r2SCAN run on orthorhombic K5H4I (space group Immm) finished: theoretical density = 1.892 g/cm³, mean nearest-neighbour (NN) spacing = 2.856 Å, cell parameter a = 4.191 Å, cell length b = 6.436 Å, cell length c = 21.24 Å, average I-site bond length (6 nearest neighbors) = 3.336 Å
PBEsol run on Sn3SiGe4 (space group Amm2) finished: electronic density of states near the Fermi level (within about 0.2 eV) = 0.083 states/eV per atom
PBEsol run on tetragonal Ni2CuIn (space group P4/mmm) finished: electrical resistivity at 300 K = 7.4 μΩ cm
HSE06 run on cubic NiAlIn (space group F-43m) finished: maximum phonon frequency at Γ (simulation cell) = 250.5 cm-1, alloy formation enthalpy from the Fm-3m parent compounds NiIn2 and NiAl2 = 67.28 meV/atom
PBEsol run on tetragonal ordered Hg0.75Zn0.25S (space group I-42m) finished: theoretical band-gap energy = 0.00 eV
r2SCAN run on hexagonal RbLiS (space group P-6m2) finished: average volume per atom = 25.1 Å3/atom [experiment: RbLiS (P4/nmm): volume = 23.67 Å³/atom (diffraction)]
PET-OMat-S (machine-learned potential) run on orthorhombic Sc2InN3 (space group Immm), external pressure of 5 GPa (remark: without LO-TO splitting) finished: top zone-centre optical mode = 552 cm-1
r2SCAN run on orthorhombic Sc2Mn3RuSi4 (space group C222) finished: average distance between Ru and its 4 nearest neighbours = 2.390 Å
r2SCAN run on In2SbGaAlAs5 (space group Cm), +4.5% uniaxial strain along [001] finished: average volume per atom = 27.1 Å3/atom
r2SCAN run on rhombohedral Sc4Ga3N7 (space group R3m) finished: harmonic mean of the directional hole effective masses = 0.685 m₀
SCAN run on orthorhombic Sr2TaNO3 (space group Cmcm) finished: theoretical band-gap energy = 1.35 eV
HSE06 run on orthorhombic Na2AuAs (space group Cmcm) (remark: doubtful: it includes the strain energy of another functional's geometry) finished: formation enthalpy = -0.54 eV per atom
HSE06 run on PdF2-type MgF2, external pressure of 4 GPa finished: theoretical smallest direct gap = 9.698 eV [experiment: MgF2 (P42/mnm) at ambient pressure: band gap = 12.0 eV]
PET-OMAD-S (machine-learned potential) run on B2 PdCu, external pressure of 16 GPa finished: average volume per atom = 12.0 Å3/atom [experiment: PdCu (Pm-3m) at ambient pressure: volume = 13.34 Å³/atom (diffraction)]
r2SCAN run on trigonal Mg5CdTe6 (space group P31m) finished: static dielectric constant κ = 7.7
PBEsol run on tetragonal CaCrMnP2 (space group I-4m2), under biaxial strain of -3% in the (100) plane (remark: without LO-TO splitting) finished: top zone-centre optical mode = 442 cm-1
PBEsol+D3 run on rhombohedral ZnSb2S (space group R3m) (remark: doubtful: the gap is so narrow that the bands may be inverted) finished: CBM effective mass = 0.27 m₀
r²SCAN-L run on tetragonal ordered Zr0.5Ti0.5MoSi (space group P4mm) finished: average volume per atom = 16.4 Å3/atom
r2SCAN run on BaPt4Cd (space group F-43m), -2% biaxial strain in the (001) plane finished: theoretical density = 14.82 g/cm³, mean nearest-neighbour (NN) spacing = 2.830 Å, shortest bond length from Ba to its first coordination sphere = 3.181 Å, longest Ba bond length in the first coordination shell = 3.348 Å, strain along the (001) plane normal = 2.317 %
PBEsol run on orthorhombic RhPtZnCd (space group Pmmm) finished: polycrystalline P-wave velocity = 4.382 km/s, aggregate shear-wave velocity VS = 2.035 km/s, Debye temperature derived from elastic moduli = 276.8 K
r2SCAN run on tetragonal Ti8Si5C (space group I-4) finished: theoretical density = 4.308 g/cm³, mean nearest-neighbour (NN) spacing = 2.361 Å, cell parameter a = 7.349 Å, cell length c = 7.642 Å, Ti-site bond distance averaged over the first neighbor shell = 2.669 Å
r²SCAN+D3(BJ) run on orthorhombic BaCuO2 (space group Cmcm) finished: formation enthalpy = -1.87 eV per atom
rVV10 run on orthorhombic BS (space group Fmm2), keeping the BSe lattice finished: lowest zone-center optical phonon frequency (negative if imaginary) = 180.8 cm-1
PBEsol run on wurtzite CdSe (space group P6_3mc) finished: lowest zone-center optical phonon frequency (negative if imaginary) = 31.08 cm-1